DFT results

Within r2SCAN, PdSn4 in Ccce, No. 68 (+1% biaxial strain in the (001) plane) is found to have a V/N of 24.3 Å3/atom. In the lab, unstrained PdSn4 (Ccce) shows a volume of 23.55 Å³/atom (diffraction).
A 2D sheet of NbS2 (+2% uniaxial strain in its plane, at right angles to a shortest lattice vector) was studied in PBEsol (remark: without LO-TO splitting), where its highest Γ-point phonon frequency equals 400 1/cm.
Within BLYP, ordered Zn0.5Cd0.5O2 in P21/c, No. 14 is found to have a V/N of 12.0 Å3/atom.
Within PBEsol, BaAg2CuF8 in I-4, No. 82 is found to have a V/N of 13.7 Å3/atom.
Mg6SnO8 in Fm-3m (+0.75% biaxial strain in the (001) plane) was studied in HSE06+BSE, where its BSE refractive index at 589 nm equals 1.842.
V5In in Cmmm, No. 65 was studied in HSE06, where its bulk modulus K equals 177 GPa.
Within MACE-MPA-0 (machine-learned potential), SbBi3 in Im-3m, No. 229 (remark: without LO-TO splitting) is found to have a highest Γ-point phonon frequency of 27 1/cm.
Within WC, Sc2SbSe in R-3m, No. 166 (remark: doubtful: it includes the strain energy of another functional's geometry) is found to have a heat of formation of -1.33 eV per atom.